Simulation summary

Pb4Zr2Sb2O13 (Imm2)
functional: rSCAN
calculated Eg: 1.88 eV

AlB2N3 (Fmm2)
functional: PBE0@PBE
calculated Eg: 4.74 eV

HfSnS2Se2 (P3m1)
functional: LDA (VWN)
calculated Eg: 0.47 eV

ordered CdTe0.5Se0.5 (P-4m2), -3.6% biaxial strain in the (110) plane, other dimensions held
functional: DFT-r2SCAN
calculated Eg: 1.04 eV

SnGe2Se3 (P-3m1)
functional: PW91+SOC
remark: doubtful: the gap is so narrow that the bands may be crossed or inverted
calculated Eg: 0.10 eV

Co2NBr (P-4m2)
functional: DFT-PBEsol
calculated Eg: 0.00 eV

Na2NI (P-6m2), on the lattice of Na2NBr
functional: r²SCAN+D4
calculated Eg: 0.00 eV

CsPbBr2Cl (P4/mmm), +1.6% biaxial strain in the (100) plane, other dimensions held
functional: DFT-PBE
calculated Eg: 1.80 eV
lab value: unstrained CsPbBr2Cl (alloy, Pnma): band gap 2.59 eV

Lu3Ru2 (P63/m)
functional: RPBE
calculated Eg: 0.00 eV

cubic CsPbF3, -2% biaxial strain in the (001) plane
functional: DFT-r2SCAN
calculated Eg: 2.84 eV

ordered Sn0.5Ge0.5S1.5Se0.5 (Ima2), -1.5% biaxial strain in the (001) plane
functional: DFT-r2SCAN
calculated Eg: 0.43 eV

VTaC2 (P-6), -2.4% biaxial strain in the (11-20) plane
functional: DFT-r2SCAN
calculated Eg: 0.00 eV